compound & space group & method & C33 [GPa] & C44 [GPa] & C66 [GPa] & experiment \\
\hline
matlockite-type BaClF & P4/nmm & DFT (PBEsol) & 67.3 & 20.5 & 24.3 & C33 65.6 GPa (sound velocities), C44 20.4 GPa (sound velocities), C66 23.8 GPa (sound velocities) \\
fcc Al & - & LAK & 153 & 51.1 & 51.1 & C44 28.3 GPa (fcc, single crystal) \\
c-In$_{2}$O$_{3}$ & - & BLYP & 210 & 53.2 & 53.2 & - \\
AlCr$_{2}$C MAX phase & P6$_{3}$/mmc & HSEsol & 261 & 128 & 126 & - \\
brownmillerite-type Co$_{2}$Sr$_{2}$O$_{5}$ & Ima2 & B3LYP & 175 & 47.1 & 55.6 & - \\
B2 AlFe & - & r2SCAN+D3 & 270 & 116 & 154 & - \\
hcp Tc & P6$_{3}$/mmc & SCAN & 587 & 105 & 134 & - \\
C15 Al$_{2}$Ca & Fd$\bar{3}$m & DFT (PBEsol) & 118 & 43.2 & 43.2 & - \\